Simulation summary

Q: What does PBEsol give for the (100) surface plane of Fe2As (space group No. 129) (8.9 Å thin film)?
A: The electronic DOS in a window of about ±0.2 eV centered on the Fermi energy is 0.964 states/eV per atom and the maximum local spin moment is 2.549 Bohr magnetons.

Q: What does vdW-DF-cx give for a two-dimensional structure of NbSSe (space group No. 164) (thickness of 4 layers)?
A: The vacuum work function is 5.75 eV.

Task: estimate the r2SCAN+rVV10 result for a sheet of BiSbSeTe2 (space group P2/m) (1 layer).
Answer: CBM depth below vacuum 4.40 eV

Q: What does PET-OMat-S+D3(BJ) (machine-learned potential) give for SnPtS2Se2 (space group No. 12)?
A: The GH is 22.38 GPa, the aggregate Young's modulus Y (VRH) is 56.38 GPa and the Poisson's ratio (Hill) is 0.260.

Task: estimate the mBJ result for SnGeSi6O16 (space group C2).
Answer: calculated largest spacing between adjacent energy levels near the Fermi level 6.525 eV and calculated HOMO-LUMO gap 6.525 eV

Task: estimate the PET-OMAD-S (machine-learned potential) result for CsRbSnIBr5 (space group No. 44).
Answer: formation energy -1.31 eV atom⁻¹

Task: estimate the PBE+D3(BJ) result for GaAlO3 (space group Pmn21) (remark: doubtful: it includes the strain energy of another functional's geometry).
Answer: formation energy -2.35 eV atom⁻¹

Q: What does PBE give for Mg3FeF8 (space group Cmmm)?
A: The maximum local spin moment is 3.845 Bohr magnetons.

Task: estimate the rSCAN result for Sn3Ge2SiN8 (space group Pm) (remark: doubtful: it includes the strain energy of another functional's geometry).
Answer: formation energy -0.08 eV atom⁻¹

Task: estimate the HSE06 result for a (100)-oriented film of ZrTiO4 (≈10 Å thick, O → S substitution at the outermost O sites).
Answer: calculated direct gap Eg,dir 3.812 eV

Q: What does PBE give for an As_{Se} center (site 1 of 3) in HfSnSSe3 (space group No. 156) (1 of 12 replaced) (remark: doubtful)?
A: The total spin magnetic moment of the cell is 0.204 Bohr magnetons and the maximum local spin moment is 0.059 Bohr magnetons.

Task: estimate the MACE-MPA-0 (machine-learned potential) result for a C_{N} center (site 3 of 4) in Ga3AlN4 (space group No. 156) (1 of 16 replaced).
Answer: ΔE_sub 2.61 eV

Task: estimate the PBEsol result for Al4P3Sb (space group No. 1).
Answer: calculated largest spacing between adjacent energy levels near the Fermi level 0.582 eV and calculated HOMO-LUMO gap 0.582 eV

Task: estimate the PBE result for the (110) surface plane of chalcopyrite ZnSnP2 (8.0 Å thin film).
Answer: ionization potential 5.09 eV
In experiments on ZnSnP2 (I-42d), the ionisation energy is 5.2 eV.

Task: estimate the PBEsol result for Cs4H4Se3SO16 (space group No. 1).
Answer: mean nearest-neighbour (NN) distance of selenium for a coordination number of 4 1.675 Å

Q: What does PBEsol give for the (001) surface plane of beta-Co (6.9 Å thin film)?
A: The electronic DOS in a window of about ±0.2 eV centered on the Fermi energy is 1.222 states/eV per atom, the spin polarization P close to the Fermi level is -75.85 % and the maximum local spin moment is 1.796 Bohr magnetons.

Q: What does PET-OMAD-S+D3(BJ) (machine-learned potential) give for Cu2ZnSnSe2S2 (space group No. 1)?
A: The incompressibility is 77 GPa.

Q: What does r2SCAN give for a Vac_{F}× center in cubic perovskite RbCdF3 (calculated in a cell of 40 atoms)?
A: The maximum local spin moment is 0.102 Bohr magnetons.

Task: estimate the LAK result for InScAlN3 (space group Cm).
Answer: average electron effective mass 0.27 m0

Q: What does LDA give for Al2PAs (space group No. 166)?
A: The electronic DOS in a window of about ±0.2 eV centered on the Fermi energy is 0.335 states/eV per atom and the average band velocity magnitude at EF is 7.091 10⁵ m/s.

Q: What does r2SCAN give for the (11-20) surface plane of BeZn2S3 (space group No. 156) (7.3 Å thin film)?
A: The calculated band-gap energy is 3.56 eV.

Q: What does PW91 give for the (100) surface plane of β-tin-type InSb (space group No. 119) (5.8 Å thin film)?
A: The surface energy σ is 0.20 J m⁻².

Task: estimate the rigid-ion Morse (force field) result for ScAlO3 (space group No. 161).
Answer: cell volume per atom 10.0 Å³/atom
When ScAlO3 (Pnma) is measured, the volume is 9.30 Å³/atom (293 K, diffraction).

Task: estimate the SCAN result for fcc Al.
Answer: cell volume per atom 16.1 Å³/atom
Measurements on Al (Fm-3m) find a volume of 16.41 Å³/atom (diffraction).

Task: estimate the PET-OMat-S (machine-learned potential) result for the (11-20) surface of InGaAsSb (space group P3m1) (4.3 Å film).
Answer: surface energy σ 0.25 J m⁻²

Q: What does PBE+D3(BJ) give for Re3MoS5Se3 (space group No. 6)?
A: The mean nearest-neighbour (NN) distance of molybdenum for a coordination number of 6 is 2.460 Å and the mean nearest-neighbour (NN) distance of rhenium for a coordination number of 6 is 2.456 Å.

Task: estimate the PET-OMat-S (machine-learned potential) result for the (100) surface of WTaSi4 (space group Cmmm) (6.9 Å film).
Answer: surface energy σ 1.98 J m⁻²

Task: estimate the LDA result for the (10-10) surface plane of LiAuSn2 (space group No. 164) (11.2 Å thin film) (remark: doubtful).
Answer: electronic DOS in a window of about ±0.2 eV centered on the Fermi energy 0.391 states/eV per atom

Q: What does HSE03 give for MgGeN2 (space group No. 166)?
A: The calculated direct gap Eg,dir is 3.957 eV.
In the lab, MgGeN2 (Pna21) shows a band gap of 4.28 eV (film, optical transmittance).

Q: What does PBE give for a (010)-oriented film of Cd2SnO4 (≈10 Å thick, Cd → Mg substitution at the outermost Cd sites)?
A: The ionization potential is 6.66 eV.

Task: estimate the WC result for the (100) surface plane of Cs4PF (space group No. 31) (11.4 Å thin film).
Answer: calculated band-gap energy 0.00 eV

Task: estimate the PBEsol result for a sheet of Sc2Ge2S5.
Answer: ionization potential 5.93 eV